According to DFT (LDA), SiH (P-3m1) (biaxially strained by -3% in the (0001) plane, cell otherwise fixed) has an effective mass of electrons of 0.28 mₑ.
At the DFT (PBEsol) level, Chevrel phase Mo6CaS8 ([0001] axis strained by +1.6%, remaining dimensions unchanged) shows a computed band-gap energy of 0.00 eV. As measured, unstrained Mo6CaS8 (Chevrel phase, R-3) has a band gap of 0 eV (a metal, no gap).
At the DFT (LDA) level, MgZn4O5 (R3m) (+1% biaxial strain in the (0001) plane) shows an effective mass of electrons of 0.16 mₑ.
At the EAM (force field) level, Ag (pressurized to 5 GPa) shows a volume per atom of 16.4 Å³ per atom. Experimentally, Ag (Fm-3m) at ambient pressure has a volume of 17.05 Å³/atom (293 K, diffraction).
According to DFT (PBE), MgCd3Zn2S6 (P3m1) has an effective mass of electrons of 0.16 mₑ.
According to DFT (PBE), YTi2Sn2Sb (P4mm) (pressurized to 2 GPa) has a volume per atom of 24.2 Å³ per atom.
At the PET-MAD-S 1.6 (machine-learned potential) level, Ti7NbC4 (R3m) (+2.4% equibiaxial strain in (10-10)) shows a volume per atom of 13.7 Å³ per atom.
According to LDA (VWN), Sr2TiRuO6 (I4/m) (+1% equibiaxial strain in (100)) has a computed band-gap energy of 0.00 eV.
According to PET-OMat-S (machine-learned potential), a freestanding sheet of BiI3 (remark: without LO-TO splitting) has a maximum zone-center phonon frequency (no LO-TO splitting) of 141 cm-1.
At the SevenNet-l3i5 (machine-learned potential) level, PbSO4 (Pmn2_1) shows a heat of formation of -1.45 eV/atom. In the lab, PbSO4 (orthorhombic, Pnma) shows a formation enthalpy of -920 kJ/mol.
At the rigid-ion Morse (force field) level, BaCaTi2O6 (P4/mmm) (+1% biaxial strain in the (001) plane) (remark: without LO-TO splitting) shows a maximum zone-center phonon frequency (no LO-TO splitting) of 768 cm-1.
According to DFT (PBE), fcc Co has a magnetic moment per atom of 1.63 μB per atom. Experimentally, Co (Fm-3m) has a saturation moment per atom of 1.7 μB (fcc, approximate value).